DFT results

Q: What does DFT-PBEsol give for WZrO4 (space group Pc)?
A: The theoretical bandgap energy is 0.0 eV.

Q: What does GW (G0W0@r2SCAN) give for ReZnO3 (space group R-3)?
A: The theoretical bandgap energy is 1.2 eV.

Q: What does DFT-PBEsol give for Cs2SeCl4Br2 (space group I4/mmm)?
A: The theoretical bandgap energy is 2.2 eV.

Q: What does HSE06+D3(BJ) give for In4Se2S (space group R-3m) (at a pressure of 1.5 GPa)?
A: The theoretical bandgap energy is 0.0 eV.

Task: estimate the AK13 result for InAl4N5 (space group Imm2).
Answer: theoretical bandgap energy 2.9 eV
As measured, Al0.8In0.2N (alloy, P63mc) has a band gap of 4.24 eV (film, along c, 300 K, spectroscopic ellipsometry).

Q: What does SOGGA11 give for Co2TiGe (space group I4/mmm)?
A: The theoretical bandgap energy is 0.0 eV.

Task: estimate the DFT (LDA) result for MgNaP (space group P4/nmm).
Answer: theoretical bandgap energy 1.5 eV

Q: What does PBEsol+DMFT give for PtPdCo2 (space group Cmmm)?
A: The theoretical bandgap energy is 0.0 eV.

Task: estimate the DFT-r2SCAN result for CuLa2O2 (space group I4/mmm) (keeping the La2ZnO2 lattice).
Answer: theoretical bandgap energy 0.0 eV

Task: estimate the DFT-PBEsol result for AlNi2Mg (space group P4/mmm) (keeping the MgPt2Al lattice).
Answer: theoretical bandgap energy 0.0 eV

Task: estimate the HISS+SOC result for VAgZn2 (space group P4/mmm) (on the lattice of VAgAl2).
Answer: theoretical bandgap energy 0.0 eV

Q: What does DFT-r2SCAN give for BaZn2Ge2 (space group I4/mmm)?
A: The theoretical bandgap energy is 0.0 eV.